DFT-r2SCAN predicts that o-P₂O₅ has a cell volume per atom of 12.7 A^3/atom. In experiments on it, the volume is 12.45 Å³/atom (diffraction).

r²SCAN+rVV10 gives BiSb₂Te₃ (P-3m1) a cell volume per atom of 33.3 A^3/atom.

r²SCAN+U predicts that Cu₂NiO₃ (Pmmn) has a cell volume per atom of 9.8 A^3/atom.

DFT-r2SCAN predicts that a random alloy of Sn0.619Hf0.381O2 (P42/mnm) has a cell volume per atom of 12.3 A^3/atom.

DFT-r2SCAN gives a random alloy of Mo0.762Nb0.238Si2 (P6222) a cell volume per atom of 13.6 A^3/atom.

DFT-r2SCAN gives CaSc₂S₄ (Pnma) a cell volume per atom of 20.8 A^3/atom. Experiment gives it a volume of 20.63 Å³/atom (diffraction).

r²SCAN+U predicts that schafarzikite-type MnSb₂O₄ has a cell volume per atom of 16.5 A^3/atom.

r²SCAN+rVV10 predicts that a randomly mixed alloy of ZrS₂.₂₅Se₀.₇₅ (P2₁/m) has a cell volume per atom of 21.8 A^3/atom.

DFT-r2SCAN gives a randomly mixed alloy of Sc₅Ge₁.₅Ga₁.₅ (P6₃/mcm) a cell volume per atom of 20.6 A^3/atom.

DFT-r2SCAN predicts that a randomly mixed alloy of CuB₀.₅In₀.₅S₂ (I-42d) has a cell volume per atom of 17.4 A^3/atom.

r²SCAN+rVV10 gives a random alloy of Cu2Cd0.7Zn0.3GeTe4 (I-42m) a cell volume per atom of 27.8 A^3/atom.

r²SCAN+rVV10 predicts that a randomly mixed alloy of BaAgSb₀.₅P₀.₅ (P6₃/mmc) has a cell volume per atom of 28.5 A^3/atom.